Simulation summary

Formula, Symmetry, Case, Functional, Remark, Result, experimental value
NaHF2, R-3m, -2.4% uniaxial strain along [0001], PBEsol, without LO-TO splitting, top zone-centre optical mode 1877 1/cm, "unstrained NaHF2 (R-3m): highest zone-centre phonon 1500 cm⁻¹ (A2u, HF2 asymmetric stretch, broad band, vibrational and neutron spectroscopy)"
α-quartz SiO2, #152, +1% biaxial strain in the (0001) plane, PBE, -, V/N 14 A^3/atom, "unstrained SiO2 (P3221): volume 12.56 Å³/atom (298 K, diffraction)"
MoSeTe, P63mc, "+1.6% biaxial strain in the (0001) plane, other dimensions held", LDA, -, strain energy Es 6.607 meV per atom; mean in-plane stress σ∥ (positive = tensile) 3.083 GPa, -
CrAsO4, Cmcm, -, PBE, not the ground state, total magnetic moment per atom 0.5 Bohr magnetons per atom, -